1. NbMo (No. 65): PET-MAD-S 1.6 (machine-learned potential) volume 17 A^3/atom
2. gamma-LiBO₂, [001] axis strained uniaxially by -1.5%: LDA computed E_g^dir 7.205 eV; vs measured: unstrained LiBO2 (P21/c): optical gap 7.56 eV (vacuum-UV transmission cutoff)
3. Ti (P6/mmm), +1% uniaxial strain along [11-20], other dimensions held: GGA-PBE minimum optical phonon frequency ω_min at the Γ point (imaginary modes negative) 135.1 cm-1
4. WSeO₆ (No. 99): GGA-PBEsol average nearest-neighbor distance ⟨d_NN⟩ 1.726 Å, unit-cell parameter a 5.079 Å, ⟨d⟩ from the Se site to its 5 NNs 1.735 Å
5. layered hexagonal AlN (P63/mmc), +2.4% uniaxial strain along [0001]: MACE-MPA-0+D3(BJ) (machine-learned potential) ΔE vs. the undeformed cell 3.740 meV/atom, tension-positive uniaxial stress 5.021 GPa
6. CsOs2O6 (Fd-3m), +3% biaxial strain in the (001) plane: GGA-PBE volume 15 A^3/atom
7. PbZnTe₂ (No. 31): rev-vdW-DF2 enthalpy of formation -0.2 eV atom⁻¹
8. Ti2InC (P63/mmc), at 12 GPa: LDA volume 13 A^3/atom